Computed values

Crystal	Symmetry	Functional	Mean atomic volume [Å^3/atom]	lab value
SrMgAu2Ga2	P-3m1	r²SCAN	21.4	-
Ti3Ni2Pd2Sb4	Pm, monoclinic	r²SCAN	18.4	-
V3W2Mo	Cmmm, orthorhombic	r²SCAN	14.5	-
Tl2Zr(BO3)2	R-3m, rhombohedral	r2SCAN+rVV10	13.9	-
SrB2TeO6	R-3	r²SCAN	12.8	-
AgHfF6	Fm-3m	r²SCAN	18.6	-
PtIn2I8	C2/m, monoclinic	r2SCAN+rVV10	41.6	-
C10H8O2	P-1, triclinic	r2SCAN+rVV10	8.6	volume = 9.95 Å³/atom (296 K, diffraction)
La2Cu2Zn15	R-3m, rhombohedral	r²SCAN	16.0	-
HoBe3As3	R-3, rhombohedral	r²SCAN	17.7	-
Sr3Fe2IrO9	P-3m1, trigonal	r2SCAN+U	12.3	-
Y4ScRh5	P4/mmm, tetragonal	r²SCAN	19.2	-
PdCu5Ge2	Pbam, orthorhombic	r²SCAN	12.8	-
Th4Ge3N2	C2/m	r²SCAN	24.1	-
TeSe2	Cmmm, orthorhombic	r2SCAN+rVV10	30.8	-
C4H12B10O4	P-1, triclinic	r2SCAN+rVV10	9.2	volume = 9.67 Å³/atom (153 K, diffraction)
CaMg2Au4Al	R-3m	r²SCAN	19.2	-
C10H10FeN12O2	P21/c, monoclinic	r2SCAN+rVV10	9.3	-
YZr2Al6	P6/mmm, hexagonal	r²SCAN	18.8	-
Ca3PuTi4O12	Pm, monoclinic	r2SCAN+U	11.4	-
C9H13ClCuN2O3	P21, monoclinic	r2SCAN+rVV10	9.3	-
Cd2MnS3	Cm, monoclinic	r²SCAN	24.1	-
La4Ga2N	C2/m, monoclinic	r²SCAN	26.6	-
CuF2	C2/m, monoclinic	r2SCAN+U	11.4	CuF2 (P21/c): volume = 11.45 Å³/atom (diffraction)
La7CuBr12	R-3	r2SCAN+rVV10	34.2	-
Ti2Ni2RhIrAl2	P-4m2, tetragonal	r²SCAN	13.5	-
Pd2AgB	R3m, rhombohedral	r²SCAN	14.1	-
PdIn6Bi2	P-62m, hexagonal	r2SCAN+rVV10	26.1	-
Ti2RhPd9	P4/mmm, tetragonal	r²SCAN	14.8	-
TaVFe	Imma	r²SCAN	14.0	-
SrLa2Ta2N6	I4/mmm, tetragonal	r²SCAN	15.4	-
Hf2Fe3Ge	R-3m, rhombohedral	r²SCAN	14.6	-